sodium chromate in R-3, rhombohedral by r2SCAN → magnetic moment per atom 0.0 μB/atom
Hf₃Zr₃OsBi₂ in P-62m, hexagonal by r2SCAN → density 11.71 g/cm^3, atomization energy per atom 5.84 eV/atom, N(E_F) 0.808 per eV per atom
sodium tetrafluoroborate in I-4, tetragonal by r2SCAN+rVV10 → average volume per atom 11 Å3/atom; vs experiment: NaBF4 (Cmcm): volume = 12.11 Å³/atom (diffraction)
ZnIn3 in R-3m by r2SCAN → average volume per atom 24 Å3/atom
ZnIn2Se4 in I-4 by at 0 K, r2SCAN+rVV10 → largest component of the clamped Pockels tensor 4.43 pm/V, maximum clamped electro-optic figure of merit n³r 80.0 pm/V, maximum clamped electro-optic figure of merit n³r/ε (ε along the field) 7.80 pm/V
Mg₂InGa in Fm-3m, cubic by r2SCAN → density 4.65 g/cm^3, atomization energy per atom 2.26 eV/atom, N(E_F) 0.263 per eV per atom
NaBiF6 in R-3 by r2SCAN+rVV10 → average volume per atom 15 Å3/atom; vs experiment: volume = 16.36 Å³/atom (diffraction)
La₃GaN in Pm-3m, cubic by r2SCAN+rVV10 → density 6.45 g/cm^3, formation energy with respect to competing phases -35 meV atom⁻¹, atomization energy per atom 5.08 eV/atom, N(E_F) 0.44 per eV per atom
CsLaNb₂O₇ in Pmc2₁, orthorhombic by r2SCAN → density 5.50 g/cm^3, formation energy with respect to competing phases 2 meV atom⁻¹, atomization energy per atom 6.50 eV/atom
Ca3SbAs in R-3 by r2SCAN+rVV10 → formation energy from the elements -1.2 eV/atom
LiAgAs₂Te₄ in Cm, monoclinic by r2SCAN+rVV10 → computed energy band gap 0.0 eV
KAg₄GaSe₄ in P-42m, tetragonal by r2SCAN → average volume per atom 30 Å3/atom
Na₂Pb₅Sn in P4/mmm, tetragonal by r2SCAN+rVV10 → average volume per atom 28 Å3/atom
Ca2HgGa in Fm-3m by r2SCAN → average volume per atom 25 Å3/atom
Hf₃AlN in Cmcm, orthorhombic by PBEsol, fully quasi-harmonic → direction-averaged CLTE (PBEsol, full QHA, T = 300 K) 7.0 ppm/K
RbNaMg2F6 in P4mm by r2SCAN (remark: without LO-TO splitting) → highest optical phonon frequency at Γ 482 cm⁻¹
Tl2HgI4 in I-42m by r2SCAN with spin-orbit coupling → Rashba coupling strength α_R at the bottom of the conduction band in r2SCAN 0.21 eV Å, fraction of the CBM spin texture along a single axis (r2SCAN) 50 %, overall single-axis fraction of the CBM spin texture (r2SCAN) 50 %, valley splitting energy at the top of the valence band with the r2SCAN meta-GGA 0.000 meV
silver aluminate in I-42d, tetragonal by HSE06 → average volume per atom 13 Å3/atom; vs experiment: AgAlO2 (P63/mmc): volume = 11.09 Å³/atom (diffraction)
LiMgPt₂Sb₂ in P-4m2, tetragonal, wavelength: 633, thickness: 10 by PBEsol, from the optical spectrum → free-carrier plasma frequency ω_p 6.38 eV
PbS in Cmcm by r2SCAN+rVV10 → m*_DOS,e 0.94 m₀, electron effective mass in the lightest direction 0.09 m₀, heaviest principal electron mass 3.20 m₀, interband spacing to the next-higher band at the electron band edge 3.35 eV, density of states effective mass of holes m_dh 0.61 m₀, smallest principal effective mass of holes 0.18 m₀; vs experiment: PbS (Fm-3m): electron mass = 0.1 m_e, hole mass = 0.1 m_e
ZrIrSb in F-43m, cubic by HSE06 → computed minimum vertical gap between the valence and conduction bands 2.45 eV; vs experiment: smallest direct gap = 1.9 eV (powder, diffuse reflectance)
NaSbTeO₆ in P312, trigonal by r2SCAN → average volume per atom 13 Å3/atom
BiAsO4 in P21/m by r2SCAN+D4 (remark: without LO-TO splitting) → highest optical phonon frequency at Γ 871 cm⁻¹
LaAgSn₂ in P4/mmm, tetragonal by r2SCAN, from the Fermi surface → directionally averaged Drude plasma energy 5.03 eV
Sr₂PdH₄ in Pnma, orthorhombic, temperature: 600, bands: hse06, doping: 21 by Boltzmann transport at a constant relaxation time (r2SCAN's bands fitted to HSE06's, with spin-orbit coupling) → S (p-type, 10²¹ cm⁻³, 600 K, constant τ) 100 μV K⁻¹, hole transport effective mass at 600 K and a carrier density of 10²¹ cm⁻³ 1.80 m₀, complexity factor N_v*K* for p-type doping of 10²¹ carriers/cm³ at 600 K 1.0, (S²σ)_max for hole doping (CRTA, τ = 10 fs, T = 600 K) 18.4 μW/(cm K²), best-axis power factor S²σ at optimal hole doping at 600 K for a relaxation time of 10 fs 24.8 μW/(cm K²), thermoelectric power factor (PF) anisotropy ratio, best/worst axis, with hole doping optimised for the best axis (T = 600 K) 2.1
YbGa₃ in Pm-3m, cubic by r2SCAN → average volume per atom 18 Å3/atom
RhPoBr in C2/m, monoclinic by HSE06 → computed energy band gap 1.2 eV
BaSiC in P4/nmm by r2SCAN+rVV10 → magnetic moment per atom 0.0 μB/atom
RbB₂F₇ in C2, monoclinic by r2SCAN (remark: without LO-TO splitting) → highest optical phonon frequency at Γ 1230 cm⁻¹
CoAlO3 in R3c by r2SCAN → high-frequency dielectric constant 6.71, lowest optical phonon frequency at Γ 299 cm⁻¹, highest phonon frequency at Γ with the non-analytical term correction 751 cm⁻¹, average frequency ω_avg of the polar lattice vibrations 522 cm⁻¹
MgGe₂O₄ in P2/m, monoclinic by r2SCAN → density 4.29 g/cm^3, formation energy with respect to competing phases 86 meV atom⁻¹, atomization energy per atom 4.96 eV/atom
sodium oxalate in I4₁/amd, tetragonal by r2SCAN → average volume per atom 11 Å3/atom; vs experiment: Na2C2O4 (P21/c): volume = 11.71 Å³/atom (140 K, diffraction)